Computed values

N12 gives Ba2CaS3 (space group P-3m1) a V/N of 28.5 Å^3/atom.
AM05 predicts that Y2NBi (space group P4/nmm) (-2% biaxial strain in the (110) plane) has a DOS within ~0.2 eV of EF of 0.128 states/eV per atom, a strain-induced change in total energy of 11.30 meV/atom and a mean in-plane stress σ∥ (positive = tensile) of -4.105 GPa.
HSE06 gives SnZn3Se3Te (space group P3m1) a calculated energy band gap of 0.98 eV.
r²SCAN+D3(BJ) predicts that CH5NO2 (space group Pc) (at 1 GPa) has a lowest optical-branch frequency at the BZ center (negative for an imaginary mode) of 55.49 1/cm.
r2SCAN gives CaPtGe (space group Imm2) (at 3 GPa) a V/N of 19.2 Å^3/atom. Experimentally, CaPtGe (Pnma) at ambient pressure has a volume of 19.59 Å³/atom (diffraction).
PBEsol gives MgCdZn2S4 (space group R3m) (-1.2% uniaxial strain along [11-20]) (remark: without LO-TO splitting) a top zone-centre optical mode of 379 1/cm.
LDA gives Al4N2PSb (space group Pm) a DOS within ~0.2 eV of EF of 0.111 states/eV per atom.
PBEsol gives HgGa4As4Se (space group R3m) a V/N of 23.7 Å^3/atom.